BaP4Te2 (Pnma): calculated and measured properties

Volume
- calculated, r2SCAN+rVV10: 27.27 Å³/atom
- expt.: 27.01 Å³/atom (diffraction)